Calculations on Si7C in Amm2, orthorhombic ([100]–[001] shear strain: +1.12%) with Tersoff (force field) yield a min. optical phonon freq. at Γ (imag. as negative) of 180.8 1/cm.
Calculations on the magnesium cadmium zinc telluride Mg2CdZn3Te6 in P3m1, trigonal ((0001) in-plane biaxial strain of +2.4%, no out-of-plane cell relaxation) with GW (G0W0@HSE06) yield a calculated direct gap Eg,dir of 2.367 eV.
Calculations on wurtzite InP in P63mc (+3% shear strain between [11-20] and [0001]) with HSE06 yield a calculated Eg of 1.4 eV. In experiments on InP (P63mc), the band gap is 1.42 eV (nanostructure, 300 K, photoluminescence).
Calculations on RhNiCd2 intermetallic in P4/mmm, tetragonal with MACE-MPA-0 (machine-learned potential) (remark: doubtful: it relaxed to a cell whose proportions differ from the given one's by over 8%) yield a min. optical phonon freq. at Γ (imag. as negative) of 62.68 1/cm.
With PBEsol, we obtain for the barium zinc germanide BaZn2Ge2 in Fmmm, orthorhombic (remark: doubtful: it relaxed to a cell whose proportions differ from the given one's by over 8%) a volume per atom of 21 Å3/atom.
Calculations on the magnesium cadmium mercury telluride Mg2Cd2HgTe5 in R3m, rhombohedral (-3.6% biaxial strain parallel to (0001)) with GW (G0W0@r2SCAN) yield a calculated direct gap Eg,dir of 1.473 eV.
With LDA, we obtain for Mg3CdO4 in Cmmm a calculated Eg of 2.3 eV.
With rMS-RPBEl, we obtain for Rh3Ag2Sb in P-3m1 (+2.4% biaxial strain in the (0001) plane, other dimensions held) an electronic density of states near the Fermi level (within about 0.2 eV) of 0.963 states/eV per atom.
Calculations on InAlSe2 in Pnma with HSE06 yield a calculated direct gap Eg,dir of 1.630 eV.
Calculations on AlBN2 in R3m (at 3 GPa) with PBEsol (remark: without LO-TO splitting) yield a highest-frequency Γ mode without LO–TO splitting of 1034 1/cm.
With r2SCAN+D3(BJ), we obtain for N2S3O in Cc, monoclinic (under 8 GPa) a min. optical phonon freq. at Γ (imag. as negative) of 90.58 1/cm.
Calculations on Mn2AlB2 MAB phase in Cmmm (+2% uniaxial strain along [100]) with HSE06 yield a magnetic moment per atom of 0.2 μB per atom.
With r2SCAN, we obtain for Ir3Sn2Pb intermetallic in R32, rhombohedral (remark: without LO-TO splitting) a highest-frequency Γ mode without LO–TO splitting of 191 1/cm.
Calculations on the titanium molybdenum nitride TiMoN in P4/nmm, tetragonal with HSE06 (remark: without LO-TO splitting) yield a highest-frequency Γ mode without LO–TO splitting of 635 1/cm.
With DD-PBE0, we obtain for the barium bismuth aluminum oxide BaBi2Al2O7 in R32, rhombohedral (+0.75% biaxial strain parallel to (0001)) a calculated Eg of 5.8 eV.
With PET-MAD-S 1.6+D3(BJ) (machine-learned potential), we obtain for BSeF in P3m1, trigonal an elastic tensor component C44 of 6.64 GPa and a Poisson's ratio from the Hill-averaged bulk and shear moduli of 0.201.
With r2SCAN, we obtain for CuGa3P2Se2 in P-4m2 a ρ_calc of 4.865 g cm⁻³, an average distance from each atom to its closest neighbor of 2.374 angstrom, a unit cell dimension a of 3.886 angstrom, a c of 11.14 angstrom and a mean distance between the gallium site and the 4 closest atoms of 2.390 angstrom.
With PBEsol, we obtain for AgTeO in P1 (-1% biaxial strain in the (001) plane) a min. optical phonon freq. at Γ (imag. as negative) of 31.17 1/cm.
With PBEsol, we obtain for CdAg2GeS4 in I-42m, tetragonal (uniaxially strained by +1% along [100]) an energy relative to the unstrained structure of 0.209 meV per atom and a uniaxial normal stress (compression negative) of 0.304 GPa.
Calculations on the tantalum carbide Ta2C in Fd-3m, cubic with PET-MAD-S 1.6 (machine-learned potential) yield a volume per atom of 14 Å3/atom. When Ta2C (P-3m1) is measured, the volume is 13.77 Å³/atom (293 K, diffraction).
With r2SCAN, we obtain for AlGa2NAs2 in Cm, monoclinic an electronic density of states near the Fermi level (within about 0.4 eV) of 0.076 states/eV per atom.
With r2SCAN, we obtain for Nb3Co2Cu intermetallic in P-3m1, trigonal a calculated Eg of 0.0 eV.
With r2SCAN, we obtain for CdHg3Se2Te2 in R3m, rhombohedral a unit cell dimension a of 4.508 angstrom, a c of 44.10 angstrom, a ρ_calc of 7.236 g cm⁻³ and an average distance from each atom to its closest neighbor of 2.719 angstrom.
With rev-vdW-DF2, we obtain for the calcium bismuth sulfide CaBi2S4 in R-3m, rhombohedral a unit cell dimension a of 4.035 angstrom, a c of 37.80 angstrom, a ρ_calc of 5.480 g cm⁻³ and an average distance from each atom to its closest neighbor of 2.777 angstrom.
With r2SCAN+rVV10, we obtain for Li8Al intermetallic in I4/mmm, tetragonal a volume per atom of 19 Å3/atom.
Calculations on Cd2KCsAsP in C2/m, monoclinic with PET-MAD-S 1.6 (machine-learned potential) yield a bulk modulus B0 of 31 GPa.
Calculations on C4O6 in P2_1/c, monoclinic with evGW0@r2SCAN yield a calculated Eg of 6.6 eV.
With HSE06, we obtain for SrMgZnAl intermetallic in F-43m, cubic (under 1.5 GPa) an electronic density of states near the Fermi level (within about 0.2 eV) of 0.299 states/eV per atom and an average Fermi velocity of 9.501 10⁵ m/s.
With r2SCAN, we obtain for the aluminum tin telluride AlSnTe3 in P-31m, trigonal a calculated Eg of 0.8 eV.
With MACE-MPA-0 (machine-learned potential), we obtain for BaPt3 in R-3m a GH of 29.90 GPa, an E_VRH of 79.74 GPa, an elastic tensor component C11 of 217.1 GPa, an elastic tensor component C12 of 73.96 GPa, an elastic tensor component C13 of 10.37 GPa and an elastic tensor component C33 of 134.5 GPa.
With PBEsol, we obtain for Cs3NaTe in Pm-3m a bulk modulus B0 of 6 GPa.
Calculations on I2Br in C2 with r2SCAN+D3(BJ) yield a shortest Br nearest-neighbour distance of 2.715 angstrom and a longest Br–neighbour distance in the first coordination sphere of 2.763 angstrom.